Calculated properties

1. omeiite (OsAs$_2$): r2SCAN-L calculated least direct gap 0.92 eV
2. tetragonal bismuth oxyiodide in P4/nmm, #129, on the r2SCAN+rVV10 structure: an optimally tuned hybrid with spin-orbit coupling calculated least direct gap 2.40 eV; vs expt.: smallest direct gap = 1.94 eV (298 K, optical absorption)
3. CsSnI3 in Pnma, on the r2SCAN+rVV10 structure: r2SCAN0 (remark: it relaxed far from the starting structure) calculated least direct gap 1.73 eV
4. delafossite AgInO2 in R-3m, on the r2SCAN structure: r2SCAN0 calculated least direct gap 3.57 eV; vs expt.: smallest direct gap = 3.0 eV (3-layer polytype, powder, diffuse reflectance)
5. indium(I) iodide (InI) in Cmcm, #63, on the r2SCAN+rVV10 structure: G0W0 from r2SCAN calculated least direct gap 2.07 eV
6. iridium triantimonide (IrSb$_3$) in Im$\bar{3}$, #204: HSE06 calculated least direct gap 0.73 eV
7. manganese(II) bromide (MnBr$_2$) in P$\bar{3}$m1, #164: HSE06 calculated least direct gap 4.76 eV; vs expt.: MnBr2 (P-3m1): band gap = 5.1 eV (film, 2 layers, 1.7 K, scanning tunnelling spectroscopy)
8. LiCAF (LiCAF): B3LYP calculated least direct gap 10.27 eV; vs expt.: band gap = 12.65 eV (Li2ZrF6 type)
9. AgAlTe2 in I-42d, on the r2SCAN+rVV10 structure: HSE06 with spin-orbit coupling calculated least direct gap 1.92 eV; vs expt.: band gap = 2.35 eV (chalcopyrite)
10. cobalt phosphorus trisulfide (CoPS$_3$) in C2/m, #12: r2SCANh calculated least direct gap 2.31 eV
11. cesium yttrium mercury selenide CsYHgSe$_3$ in Cmcm, #63, on the r2SCAN+rVV10 structure: CAM-B3LYP calculated least direct gap 4.87 eV; vs expt.: band gap = 2.54 eV (orthorhombic, single crystal, (001) face, measured on (001) crystal face)
12. hexagonal cadmium sulfide: HSEsol calculated least direct gap 2.12 eV; vs expt.: band gap = 2.4 eV (bulk)
13. antifluorite sodium selenide, on the r2SCAN+rVV10 structure: an optimally tuned hybrid with spin-orbit coupling calculated least direct gap 4.36 eV
14. tetrapotassium hexaniobate (K$_4$Nb$_6$O$_{17}$) in Pna2$_1$, #33: MS2 calculated least direct gap 3.13 eV; vs expt.: band gap = 3.4 eV (layered structure)
15. beta-silver iodide: PBE+D3 calculated least direct gap 1.37 eV; vs expt.: band gap = 2.8 eV (wurtzite, 300 K)
16. cobalt titanate (CoTiO$_3$) in R$\bar{3}$, #148: r2SCAN0 calculated least direct gap 4.96 eV
17. AuSe in C2/m: r2SCANh calculated least direct gap 1.76 eV
18. Cs2CdSn3Se8 in P212121, on the r2SCAN+rVV10 structure: HLE17 calculated least direct gap 1.52 eV; vs expt.: band gap = 2.16 eV (orthorhombic)
19. monoclinic lanthanum dititanate, on the r2SCAN structure: PBE0 calculated least direct gap 5.25 eV; vs expt.: band gap = 3.8 eV (monoclinic perovskite)
20. cubic perovskite cesium tin chloride: revPBE+D3 calculated least direct gap 0.97 eV; vs expt.: band gap = 2.83 eV (cubic perovskite, powder, 300 K, UV-visible diffuse reflectance)
21. zinc blende boron phosphide, on the r2SCAN structure: DD-r2SCANH calculated least direct gap 4.27 eV; vs expt.: BP (F-43m): smallest direct gap = 4.25 eV (film, photo- and electroreflectance)
22. beryllium telluride (BeTe) in F$\bar{4}$3m, #216: vdW-DF3-opt2 calculated least direct gap 3.63 eV; vs expt.: smallest direct gap = 4.1 eV (zinc blende, 300 K, optical reflection)
23. cesium sodium bismuth chloride (Cs$_2$NaBiCl$_6$) in Fm$\bar{3}$m, #225, on the r2SCAN+rVV10 structure: HSE06 with spin-orbit coupling calculated least direct gap 4.04 eV
24. Tm2CdS4 in Fd-3m: r2SCAN0 (remark: 4f levels left out) calculated least direct gap 3.11 eV; vs expt.: band gap = 2.4 eV (spinel)